Simulation summary

cubic Y3Mg in Pm-3m, #221; r2SCAN meta-GGA; heat of formation 0.0 eV/atom
monoclinic CaGa2O4; r2SCAN meta-GGA; magnetic moment 0.0 μB/atom
monoclinic K2(OH)Br in P2_1/m, #11; r2SCAN meta-GGA; shear modulus 10 GPa; modulus of elasticity in tension 25 GPa
RbMnF4 in P21/c; r²SCAN+U; V/N 15 A^3/atom [observed: volume 15.33 Å³/atom (293 K, diffraction)]
Mn2ScWO6 in P1; r²SCAN+U; highest magnetic moment on any atom 4.12 μ_B; saturation magnetic polarisation Js 0.00 T; energy by which FM order is favored over the best competing order -19 meV per magnetic atom
tetragonal AcB2Cl in I4/mmm, #139; r²SCAN+rVV10; volumetric mass density 6.51 g/cm^3; E_hull (compound itself excluded from the hull) 107 meV atom⁻¹; cohesive energy (E_coh) 5.69 eV/atom; D(EF) 0.14 per eV per atom
orthorhombic Ti2CrC3 in Immm, #71; r2SCAN meta-GGA; volumetric mass density 5.26 g/cm^3; cohesive energy (E_coh) 6.54 eV/atom; D(EF) 0.355 per eV per atom
DyAu2Ga in P21/c; DFT (PBE); V/N 20 A^3/atom